Calculated properties

Ti2HfCN2 (P-3m1), neutral Ti vacancy, 24-atom cell; PBEsol; electronic density of states near the Fermi level (within about 0.4 eV) 0.184 states/eV per atom
hexagonal Al9Fe2Ba (P6/mmm), substitutional Co on the Fe site (CoFe), substituted fraction x = 1/4; PET-OMat-S (machine-learned potential); energy of substitution -0.68 eV
(100)-oriented orthorhombic AuRbO2 surface (Cmcm), 7.1 Å thick; PBEsol; computed bandgap energy 0.80 eV
rhombohedral ordered PtP1.75Sb0.25 (R3), substitutional Sn on the P site (SnP) (site 2 of 3), with 7.14% tin; PBEsol; a-axis length 8.316 angstrom; lattice parameter c 9.973 angstrom; mean distance between the dopant and its 4 nearest neighbours 2.556 angstrom; ΔV/V (per-atom volumes) 2.683 %
rhombohedral ordered Cd0.75Zn0.25Te0.25S0.75 (R3m); PBEsol; longitudinal acoustic velocity (polycrystalline average) 4.019 km/s; polycrystalline transverse sound velocity 1.891 km/s; Debye temperature derived from elastic moduli 215.5 K
monoclinic ordered NbAs0.5P0.5 (Pc), substitutional W on the Nb site (WNb) (site 2 of 2), substituted fraction x = 1/16; revTPSS; computed energy gap between occupied and unoccupied states 0.000 eV
L12 Ni3Fe; EAM (force field); volume per atom 11.1 Å³ per atom [experiment: volume = 11.14 Å³/atom (diffraction)]
(010)-oriented monoclinic NiPdSi2 surface (P21/m), 5.1 Å thick; PBE; γ_surf 1.46 J/m^2
monoclinic SnTiS2Se2 (P2/m), 2D form, 2 monolayers; PBE+D3(BJ); cleavage energy Ecl 0.43 J/m^2
SrCd2P2, (0001) film, about 15 Å thick (on the ordered crystal's own axes), with Zn for the outermost Cd; HSE06@PBE; computed bandgap energy 1.16 eV
Mg3B2O6 (Pnnm), Ca substituting for Mg (site 2 of 2), 1 in 12; PBEsol; energy of substitution -0.15 eV
Li2Al2Se3S (Pm); HSE06 (remark: doubtful: it includes the strain energy of another functional's geometry); enthalpy of mixing ΔH_mix from the R3m end members LiAlS2 and LiAlSe2 -16.92 meV per atom
monoclinic CdPbI4 (P2/m), 2D form, 1-layer slab; MS2; E_vac − E_CBM 3.73 eV
rhombohedral TaTiC2 (R-3m); PBEsol; a-axis length 3.097 angstrom; lattice parameter c 15.12 angstrom
cubic PdTiSi (F-43m); HSE03; computed bandgap energy 1.00 eV
orthorhombic CaZrO3 (Pnma); r2SCAN (remark: doubtful: it includes the strain energy of another functional's geometry); formation enthalpy -3.64 eV per atom [experiment: formation enthalpy = -1766.9 kJ/mol (perovskite, 298.15 K)]
(110)-oriented tetragonal Al2AgTi surface (P4/mmm), 10.2 Å thick; r²SCAN+D3(BJ)-ATM; workfunction 4.37 eV
CdGeBr2Cl4, 2D form; optB88-vdW; VBM depth below vacuum 7.40 eV
2H-tantalum disulphide, 2D form, 3 monolayers; r2SCAN; workfunction 6.09 eV [experiment: TaS2 (P63/mmc): work function = 5.6 eV]
Ta3Nb2C5 (C2/m), neutral Ta vacancy (site 2 of 2), 30-atom cell, from the pure elements; r2SCAN; energy of formation 3.69 eV
vacancy-ordered double perovskite rubidium hexaiodoplatinate(IV), neutral I vacancy (VI), periodic cell with 36 atoms; PBEsol (remark: doubtful); total magnetic moment per cell 0.387 μB; largest on-site spin moment 0.128 μB
trigonal Al5InP6 (P3m1), neutral Al vacancy (VAl) (site 1 of 5), pure-element reservoirs, 48-atom supercell; r2SCAN; energy of formation 4.99 eV
monoclinic ordered Ga0.2Al0.2In0.6Sb (Cm); PET-OMAD-S (machine-learned potential); G_VRH 22.74 GPa; VRH-averaged elastic modulus E 58.50 GPa; Γ-point frequency of the computational cell's topmost phonon branch 298.3 cm⁻¹; enthalpy of mixing ΔH_mix from the Imm2 end members GaAl4Sb5 and GaIn4Sb5 1.848 meV per atom; polycrystalline Poisson's ratio ν (Hill average) 0.286; empirically predicted hardness HV 3.433 GPa
triclinic silicon(IV) oxide (P1), neutral O vacancy (VO) (site 3 of 8), 24-atom host supercell, O-rich regime; vdW-DF-C09 (remark: doubtful: it includes the strain energy of another functional's geometry); energy of formation 5.27 eV
Sc2In4AlGaN8 (Amm2); r2SCAN (remark: doubtful: it includes the strain energy of another functional's geometry); formation enthalpy -0.61 eV per atom
Ti2PdZn (P4mm); PBE; C13 114.7 GPa; C33 161.6 GPa; C44 85.36 GPa; polycrystalline Poisson's ratio ν (Hill average) 0.321; longitudinal acoustic velocity (polycrystalline average) 5.354 km/s; polycrystalline transverse sound velocity 2.751 km/s
MAX-phase GaMo2C; PBEsol; electronic density of states near the Fermi level (within about 0.4 eV) 0.573 states/eV per atom
monoclinic SnTiSSe3 (Pm); PBE+D3(BJ); a-axis length 5.869 angstrom; b-axis lattice constant 3.581 angstrom; lattice parameter c 6.537 angstrom; density 5.264 g/cm³; average nearest-neighbor distance 2.542 angstrom; angle β between the conventional lattice vectors a and c 90.01 degrees
SnSi3H, 2D form, F-terminated in place of the outermost H; r2SCAN; VBM depth below vacuum 6.77 eV
cubic Fe3Cr (Fm-3m); PBE (remark: doubtful); volume per atom 11.3 Å³ per atom
InAg, film with its surfaces parallel to the (100) planes, film thickness ~7 Å, plane indexed on the ordered lattice; PBEsol; electronic density of states near the Fermi level (within about 0.2 eV) 0.396 states/eV per atom
ordered GeSe0.5S0.5, 2D form; optB86b-vdW (remark: doubtful: it includes the strain energy of another functional's geometry); E_mix (reference: GeSe and GeS sheets of the same type) 5.750 meV per atom